Calculated properties

[r2SCAN+U] V3O5 (Cmc21): maximum magnetic moment on an individual atom = 1.45 μB, spontaneous magnetization = 0.65 T, FM stabilisation energy against the most favourable competing order = 1.7 meV per magnetic atom; vs experiment: V3O5 (P2/c): ordered moment 1.05 μB (for V, 1.5 K, neutron powder diffraction)
[HSE06] cubic CaK4O12U3 (Im-3m): calculated direct gap E_g^dir = 4.04 eV
[r²SCAN] hexagonal B4CoV (P6/mmm): volume per atom = 7.5 A^3/atom
[r²SCAN] tetragonal Co9H (I4/mmm): maximum magnetic moment on an individual atom = 1.99 μB, spontaneous magnetization = 1.91 T, Fermi-level spin polarization magnitude = 64 %, FM stabilisation energy against the most favourable competing order = 282.2 meV per magnetic atom
[r2SCAN+rVV10] rhombohedral B2MgO6Yb2 (R-3m): volume per atom = 10.5 A^3/atom
[PBE] hexagonal Fe2LaNO3 (P6322): volume per atom = 14.2 A^3/atom
[r²SCAN] rhombohedral Cu3K2P2Rb (R-3m): theoretical density = 3.65 g/cm³, cohesive energy (E_coh) = 3.03 eV/atom
[r²SCAN] rhombohedral GeMn2Ni3 (R-3m): maximum magnetic moment on an individual atom = 4.02 μB, spontaneous magnetization = 0.00 T, Fermi-level spin polarization magnitude = 0.0 %, FM stabilisation energy against the most favourable competing order = -39 meV per magnetic atom
[r2SCAN+rVV10] trigonal Br4Ge2Sn (P-3m1): net magnetic moment μ = 0.00 μB/atom
[r2SCAN+rVV10] orthorhombic Bi2Cs2MnS5 (Pnma): volume per atom = 29.8 A^3/atom
[r2SCAN with independent particles and G0W0's gap, where absorption reaches 1 per μm] Cs2NaInH6 (R-3m), gap: G0W0, wavelength: 589, thickness: 500 (remark: by direct transitions alone, 1.32 eV above the indirect gap): optical absorption edge taken at α = 1 μm⁻¹ = 4.99 eV
[r²SCAN] TlNbS3 (Cmc21): calculated direct gap E_g^dir = 0.35 eV
[r2SCAN+U] monoclinic FeMnO4Y (P2/m): theoretical density = 4.87 g/cm³, decomposition energy (negative if stable) = 16 meV per atom
[r²SCAN] monoclinic K2Co(HPO3)2·2H2O (C2/m): maximum magnetic moment on an individual atom = 2.59 μB, spontaneous magnetization = 0.00 T, FM stabilisation energy against the most favourable competing order = -2 meV per magnetic atom
[HSEsol] triclinic CsLuSe6Sn2 (P1): calculated bandgap = 2.54 eV
[r²SCAN] monoclinic Br6Li3Sc (C2): electronic dielectric permittivity ε_el (r2SCAN meta-GGA) = 3.51
[r2SCAN+U] weberite-type F7InNa2Ni (Pnma): volume per atom = 12.7 A^3/atom
[r²SCAN] rhombohedral B2Ni6Sc3Si (R-3m): volume per atom = 12.0 A^3/atom
[r²SCAN] YBeSi (P63/mmc): calculated bandgap = 0.00 eV
[r²SCAN] tetragonal AlAs2Ga (P-4m2): volume per atom = 22.8 A^3/atom
[r²SCAN] trigonal La2Se3 (P-3m1): net magnetic moment μ = 0.00 μB/atom
[r²SCAN] tetragonal Mn4NiW (P4/mmm): net magnetic moment μ = 0.44 μB/atom
[r²SCAN] orthorhombic CsLiSe3Zn2 (P2221): formation energy from the elements = -1.08 eV/atom
[r2SCAN+rVV10] monoclinic BLu3O6 (C2/m): calculated bandgap = 4.71 eV
[r²SCAN] antifluorite Li2O, spin-restricted: volume per atom = 8.0 A^3/atom; vs experiment: Li2O (Fm-3m): volume 8.19 Å³/atom (diffraction)
[r2SCAN+U+rVV10 fit to orders, mean field] orthorhombic Br2HTlV (Cmcm), transition: Néel: T_N^MF (total-energy mapping) = 774 K
[HSE06] triclinic B2CaCdO5 (P1): calculated bandgap = 4.92 eV
[r²SCAN] rhombohedral Au7La2Sb3 (R32): net magnetic moment μ = 0.00 μB/atom
[RPBE] rhombohedral Te3Y2 (R-3m), compare: structure: RPBE equilibrium volume = 43.18 A^3/atom, energy of formation E_f at the RPBE level = -1.402 eV/atom
[LDA] rhombohedral NaAsF6 (R-3), compare: elements: V_0 (LDA) = 12.29 A^3/atom, energy of formation ΔE_f (DFT-LDA) = -2.579 eV/atom
[r²SCAN] rhombohedral As2GdLa2 (R-3m): maximum magnetic moment on an individual atom = 7.07 μB, spontaneous magnetization = 0.03 T, Fermi-level spin polarization magnitude = 52 %, FM stabilisation energy against the most favourable competing order = -49 meV per magnetic atom
[r2SCAN+U] monoclinic Fe3Li4O8Ru (Pm): volume per atom = 9.0 A^3/atom